Calculations on ilmenite-type sodium manganese trichloride (+3% biaxial strain in the (11-20) plane, other dimensions held) with HSE yield a highest spin magnetic moment among all atomic sites of 4.644 Bohr magnetons, an energy relative to the unstrained structure of 7.779 meV/atom and an average in-plane stress (tensile positive) of 1.610 GPa.
Calculations on CoI6Sr2 (C2/m) with HSE yield a highest spin magnetic moment among all atomic sites of 2.675 Bohr magnetons.
With r²SCAN+D3(BJ), we obtain for F4Rb2V (I4/mmm) (+0.5% biaxial strain in the (001) plane) a highest spin magnetic moment among all atomic sites of 2.410 Bohr magnetons, an energy relative to the unstrained structure of 0.335 meV/atom and an average in-plane stress (tensile positive) of 0.634 GPa.
With WC, we obtain for Rb2V2Br5Cl (Amm2) (remark: not the ground state) a highest spin magnetic moment among all atomic sites of 2.499 Bohr magnetons.
With PBEsol+SOC, we obtain for MoO6TaV2 (R3) (at 7.5 GPa) (remark: doubtful) a highest spin magnetic moment among all atomic sites of 1.921 Bohr magnetons and a max. abs. orbital moment on a single atom of 0.035 Bohr magnetons.
Calculations on O6PbRuSc2 (R3) with r²SCAN (remark: doubtful: two programs disagree under PBEsol) yield a highest spin magnetic moment among all atomic sites of 1.275 Bohr magnetons.
With GGA-PBEsol, we obtain for AlFeLa2O6 (I4/m) (+3% biaxial strain in the (001) plane, other dimensions held) (remark: not the ground state; doubtful: two programs disagree under PBEsol) a highest spin magnetic moment among all atomic sites of 3.872 Bohr magnetons and an energy relative to the unstrained structure of 23.67 meV/atom.
Calculations on F6NiZr (Fm-3m) with BLYP+U+SOC yield a highest spin magnetic moment among all atomic sites of 1.861 Bohr magnetons and a max. abs. orbital moment on a single atom of 0.172 Bohr magnetons.
With PBEsol+SOC, we obtain for La2Mn2O3Se2 (I4/mmm) a highest spin magnetic moment among all atomic sites of 4.136 Bohr magnetons and a max. abs. orbital moment on a single atom of 0.002 Bohr magnetons. Measurements on La2Mn2O3Se2 (I4/mmm) find an ordered moment of 4.147 μB (for Mn, 6 K, neutron powder diffraction).
With PBEsol0, we obtain for F6NiPRb (P3) a highest spin magnetic moment among all atomic sites of 1.706 Bohr magnetons.
With r²SCAN+rVV10, we obtain for Cd3HgMn2Te6 (P3m1) (on the lattice of Cd3HgZn2Te6) a highest spin magnetic moment among all atomic sites of 4.538 Bohr magnetons.
Calculations on S2Se3TeV3 (Cm) with r²SCAN+D3(BJ) yield a highest spin magnetic moment among all atomic sites of 1.065 Bohr magnetons.
Calculations on F6NaRh (R-3) with HISS yield a highest spin magnetic moment among all atomic sites of 1.262 Bohr magnetons.
With HSE, we obtain for spinel MgV2O4 (Fd-3m) (+1.6% uniaxial strain along [001], other dimensions held) (remark: not the ground state) a highest spin magnetic moment among all atomic sites of 1.867 Bohr magnetons. Experimentally, MgV2O4 (Fd-3m) has an ordered moment of 0.47 μB (for V, the component along c, at a low temperature, by neutron diffraction, on a single crystal).
With HSE06+D3(BJ), we obtain for alpha-O (C2/m) a highest spin magnetic moment among all atomic sites of 0.645 Bohr magnetons.
With HSEsol, we obtain for Ag3AuTi2 (P4mm) a highest spin magnetic moment among all atomic sites of 0.551 Bohr magnetons.